Computed values

compound & space group & system & method & remark & volume [A^3/atom] & experiment \\
\hline
YNi4B & P6/mmm & - & PBEsol & - & 12.0 & - \\
ZrSnS2Se2 & C2 & +3% axial strain in the [010] direction & PBEsol & doubtful: it relaxed to a cell whose proportions differ from the given one's by over 8% & 29.1 & - \\
PbCdSe2 & I4/mcm & - & PBE & - & 25.9 & - \\
Ba2CdTeS6 & I4/m & at 4.5 GPa & PBEsol & - & 23.8 & - \\
aluminum antimonide (AlSb) & Cmcm & -1.5% axial strain in the [010] direction & PBEsol & - & 22.8 & unstrained AlSb (F-43m): volume 28.86 Å³/atom (diffraction) \\
RuTl2 & I41/amd & - & PET-OMat-S (machine-learned potential) & - & 25.0 & - \\
SrPb3 & Pm-3m & (001)-plane biaxial strain: -2% & r2SCAN & - & 30.8 & unstrained SrPb3 (P4/mmm): volume 30.84 Å³/atom (diffraction) \\
NaCoSi2O6 & C2/c & - & PBE+U & - & 11.1 & - \\
Nb2CN & Amm2 & - & PBEsol & - & 10.8 & - \\
Hf3SnO8 & P-4m2 & - & PET-OMat-S (machine-learned potential) & - & 11.5 & - \\
Pb2PNbO6 & Pmm2 & - & PBEsol & - & 13.9 & - \\
ordered ZrSe0.5Te1.5 & P3m1 & - & rev-vdW-DF2 & - & 29.2 & - \\
InGa2AlSe6 & R3 & -3% uniaxial strain along [0001] & PBEsol & - & 21.7 & - \\
CaCo2SnO6 & R32 & - & PBEsol & - & 9.8 & - \\
SnSiO4 & Cmmm & +1.5% biaxial strain in the (010) plane & r2SCAN & - & 10.1 & - \\
ordered Ba0.5Sr0.5TiO3 & P4mm & (001)-plane biaxial strain: +1.5% & rigid-ion Morse (force field) & - & 12.6 & - \\